Calculated properties

| crystal | space group | expt. | method | volume [A^3/atom] |
|---|---|---|---|---|
| MgBeH4 | #63 | - | r²SCANh | 9 |
| CrO3 | #160 | CrO3 (Ama2): volume = 14.71 Å³/atom (diffraction) | DFT (PBE) | 18 |
| NiMnF4 | Cmmm | - | HSE06 hybrid DFT | 12 |
| InAlAs2 | #160 | - | r2SCAN meta-GGA | 26 |
| YRh2Bi | Fm-3m | - | r2SCAN meta-GGA | 19 |
| double perovskite Ba2MnWO6 | - | - | DFT (PBE) | 14 |
| TiIrP | P-62m | - | r2SCAN meta-GGA | 14 |
| LuGaO3 | #194 | - | HSE06 hybrid DFT | 12 |
| ZnGa3AsTe4 | #1 | - | r2SCAN meta-GGA | 29 |
| TaO2Cl | #63 | - | r²SCAN+rVV10 | 16 |
| RbCoCl3 | #221 | - | r²SCAN+rVV10 | 23 |
| Cr3RhN | #115 | - | DFT (PBEsol) | 11 |